monoclinic Y6InAlN8 (C2/m) by GGA-PBEsol => directional harmonic mean hole mass ⟨1/mh*⟩⁻¹ 0.684 m_0, shear modulus (VRH average) 101.2 GPa, polycrystalline Young's modulus (Hill) 254.7 GPa
lithium niobite (LiNbO2) by GGA-PBE => calculated band gap Eg 1.68 eV
orthorhombic TaWSi4 (Cmmm), in the VWSi4 lattice by r²SCAN => average nearest-neighbor distance 2.584 angstrom, Ta-site bond length averaged over the 10 nearest neighbours 2.593 angstrom
rhombohedral Pb2Si3C3Sn2 (R3m), in the Ge2Si3C3Sn2 lattice by r²SCAN => mean density of states in a window of roughly ±0.2 eV centred on EF 0.295 states/eV per atom
Cs3LuCl3Br3 (R3m) by PBE0@PBE => calculated band gap Eg 6.34 eV
wurtzite ZnO (P63mc), -1.5% biaxial strain in the (0001) plane by GGA-PBEsol => average volume per atom 11.6 Å³ per atom [experiment: unstrained ZnO (P63mc): volume 11.80 Å³/atom (diffraction)]
tetragonal BeSO4 (I-4), -1% uniaxial strain parallel to [110] by PBE+D3(BJ) => ΔE vs. the undeformed cell 0.303 meV per atom, σ (uniaxial, tension positive) -0.556 GPa
orthorhombic ZrTi3O8 (Immm) by GGA-PBEsol => calculated smallest direct gap 2.123 eV
orthorhombic Pt2GeSi (Pmc21), (001) biaxial strain, ε = +1.5% by GGA-PBE => average volume per atom 16.4 Å³ per atom
tetragonal PbZrO3 (P4mm) by DFT-LDA (remark: doubtful: it includes the strain energy of another functional's geometry) => ΔE (vs. Pm-3m phase) -27.46 meV per atom
orthorhombic TaNbN2 (Pmm2) by GGA-PBE => E_form -1.15 eV/atom
monoclinic W3TiS2Se6 (Pm) by GFN1-xTB (tight binding) => mean density of states in a window of roughly ±0.4 eV centred on EF 0.416 states/eV per atom
Ga2SeS (P-3m1) by revPBE+D3(BJ) => shear modulus (VRH average) 22.51 GPa, polycrystalline Young's modulus (Hill) 56.28 GPa, elastic modulus C11 94.00 GPa, elastic modulus C12 24.28 GPa, elastic modulus C13 13.35 GPa
trigonal Se (P3121) by PBE+D3(BJ) => average volume per atom 24.4 Å³ per atom [experiment: volume 27.26 Å³/atom (diffraction)]
PbF2 (Fm-3m) by GW (G₀W₀@PBE) => calculated band gap Eg 6.23 eV [experiment: band gap 5.0 eV (cubic)]
La2ScO2 (I4/mmm) by SevenNet-l3i5 (machine-learned potential) => E_form -2.09 eV/atom